crystal  symmetry  system  theory  result  lab value
CuSn2Sb3  Cc  compare: mixture  RPBE  volume in RPBE 33.95 Å³ per atom; formation energy in RPBE 0.004 eV per atom  -
ZrTi2O  P1  no spin  r²SCAN  volume 15 Å³ per atom  ZrTi2O (Cmmm): volume = 15.04 Å³/atom (diffraction)
LiGdCu2Sb2  P-3m1  -  r²SCAN  volume 20 Å³ per atom  -
Cs4Cu3F10  C2/m  (10-1) surface  r2SCAN+U+rVV10  surface energy 0.4 J/m²  -
Ti2GeSi3  C2221  (111) surface  GGA-PBEsol  surface energy 1.9 J/m²  -
InNb6Te8(10-10) slab  P-6  -  RPBE  adsorption energy of H by RPBE -0.87 eV  -
TiTe  P63/mmc  -  r²SCAN  computed band gap 0.0 eV  -
Ag16ZnB15Se32  I-4  -  r2SCANh  density 6.02 g/cm³; energy above competing phases 57 meV/atom  -
Cu4ZrTe4  I-42m  -  r2SCANh  volume 25 Å³ per atom  -
ScGaO3  P63cm  -  r2SCAN (on a learned potential's structures, which DFT didn't relax again where its forces were small, with any size correction from that potential's own relaxations)  migration barrier for interstitial Cu along the easiest path 0.515 eV  -
Ti2Mo2C3  R-3m  -  r²SCAN  surface energy of the lowest termination of the easiest face 1.83 J/m²; work function of the lowest termination of the easiest face 4.19 eV  -
La15ScGa16O48  R32  -  HSE  computed band gap with spin-orbit coupling 5.46 eV; density 7.13 g/cm³; energy above competing phases 46 meV/atom  -